First-principles data

1. Co7Ni in Pmm2, (001) biaxial strain, ε = -1.5%: MEAM (force field) energy relative to the unstrained cell 5.587 meV/atom, mean in-plane stress, positive in tension -5.517 GPa
2. Li2TiF6 in P42/mnm, -0.5% uniaxial strain along [100]: B3LYP computed band gap 6.82 eV
3. Br2CoCrS2, 2D slab: PBE (remark: doubtful) work function 5.72 eV
4. IrCoAl4 in Cmmm: PBEsol longest distance from Ir to its first shell of neighbours 2.709 Å
5. AlInMgO4 in R3m: PBEsol hole mass (harmonic mean over directions) 2.551 m_e, shear modulus (Hill average) 67.20 GPa, Young's modulus (Hill average) 177.8 GPa, elastic constant C11 255.2 GPa, elastic constant C12 132.7 GPa
6. BiSbSeTe2 in R3m, at 6 GPa: PET-MAD-S 1.6+D3(BJ) (machine-learned potential) (remark: without LO-TO splitting) highest zone-center phonon frequency 187 cm⁻¹
7. BaTiO3 in Pm-3m, on the lattice of SrTiO3: PBEsol (remark: without LO-TO splitting) highest zone-center phonon frequency 514 cm⁻¹ [lab value: unstrained BaTiO3 (P4mm): highest zone-centre phonon 515 cm⁻¹ (single crystal, Raman)]
8. ferroelectric LiNbO3 in R3c, -1.5% uniaxial deformation along [11-20]: HSE06@PBE computed smallest direct gap 5.449 eV [lab value: unstrained LiNbO3 (R3c): smallest direct gap 3.9 eV (single crystal, 298 K, direct transition)]
9. HfNbTi2O8 in Cmm2: SevenNet-0 (machine-learned potential) volume 11.6 Å³ per atom
10. BaSrZn2O2S2 in Amm2, -2.25% biaxial strain in the (001) plane: PET-OMat-S+D3(BJ) (machine-learned potential) volume 18.0 Å³ per atom
11. Ba2LaTaO6 in Pmm2: PBEsol formation energy -3.04 eV per atom
12. TlLi2CuS2 in P-6m2: PBE density of states within about 0.2 eV of the Fermi level 0.156 states/eV per atom
13. NbO6Pb2Zr in Fm-3m: PBE volume 14.1 Å³ per atom
14. Al3Ba2EuGa2 in P63/mmc: PBE+U volume 27.6 Å³ per atom
15. O4SiSn in Pmma: r2SCAN mean electron effective mass 0.55 electron masses
16. L12 AuCu3 in Pm-3m, +3% uniaxial deformation along [001]: EAM (force field) (remark: without LO-TO splitting) highest zone-center phonon frequency 229 cm⁻¹
17. Cd3K2Te4 in P-43m, P = 1 GPa: PBEsol+D3(BJ) volume 35.2 Å³ per atom
18. brookite O2Ti, +3% uniaxial deformation along [010]: PBE volume 11.1 Å³ per atom [lab value: unstrained O2Ti (Pbca): volume 10.72 Å³/atom (diffraction)]
19. modified spinel Mg2O4Si, -0.5% uniaxial deformation along [001]: PET-OMAD-S (machine-learned potential) energy relative to the unstrained cell 0.162 meV/atom, uniaxial stress, positive in tension -1.097 GPa
20. Pb7S2Se5 in Immm: PBE (remark: doubtful) hole mass (harmonic mean over directions) 0.136 m_e
21. AgInSn2 in P-6m2, -2% uniaxial strain along [11-20]: PBEsol (remark: doubtful) density of states within about 0.2 eV of the Fermi level 0.440 states/eV per atom, energy relative to the unstrained cell 0.585 meV/atom
22. CsLaS6Ti2 in P-6m2: SevenNet-l3i5 (machine-learned potential) (remark: without LO-TO splitting) highest zone-center phonon frequency 413 cm⁻¹
23. Ga2MnO4 in Fd-3m: WC (remark: not the ground state) mean electron effective mass 0.16 electron masses
24. LaNaO6Zr2 in P4/mmm, P = 4 GPa: LDA volume 13.2 Å³ per atom